DFT results

When trigonal Al2In2N3P [P3m1] is calculated with DFT (PBEsol), the ΔEf is -0.45 eV atom⁻¹. We ran rev-vdW-DF2 on Pb2Bi2S5 [P-3m1] and found that its ΔEf is -0.56 eV atom⁻¹. When monoclinic WTl2Cl4Br2 [C2/m] is calculated with PET-OMat-S (machine-learned potential), the ΔEf is -1.02 eV atom⁻¹. We ran r²SCAN+rVV10 on orthorhombic Pd-In compound Pd2In [Pnma] (remark: doubtful: it includes the strain energy of another functional's geometry) and found that its ΔEf is -0.58 eV atom⁻¹. Experiment gives Pd2In (Pnma) a formation enthalpy of -181.2 kJ/mol (powder, 320 K, liquid-tin solution calorimetry). We ran AM05 on tetragonal Fe-Pt-Pd-Ni compound Fe5Pt2PdNi2 [P4mm] (remark: doubtful: it includes the strain energy of another functional's geometry) and found that its ΔEf is -0.06 eV atom⁻¹. We ran DFT (PBEsol) on orthorhombic Ni4Sc3Ge2Si2 [Immm] and found that its ΔEf is -0.90 eV atom⁻¹. When monoclinic Cd5STe3Se [Cm] is calculated with DFT (PBEsol), the ΔEf is -0.34 eV atom⁻¹. When tetragonal magnesium cadmium tin fluoride (MgCdSn2F12) [I4/mmm] is calculated with DFT (PBEsol), the ΔEf is -2.42 eV atom⁻¹. When rhombohedral Cs-Rb-Hg-Bi compound Cs2Rb2HgBi2 [R-3m] is calculated with DFT (PBEsol), the ΔEf is -0.40 eV atom⁻¹. When Na2MnBr2Cl2 [Pmm2] is calculated with DFT (r2SCAN), the ΔEf is -1.78 eV atom⁻¹. We ran DFT (LDA) on Y6Al2C [Fm-3m] (remark: doubtful: it includes the strain energy of another functional's geometry) and found that its ΔEf is -0.33 eV atom⁻¹. We ran DFT (r2SCAN) on triclinic RbKSe2O8F2 [P1] (remark: doubtful: it includes the strain energy of another functional's geometry) and found that its ΔEf is -0.94 eV atom⁻¹.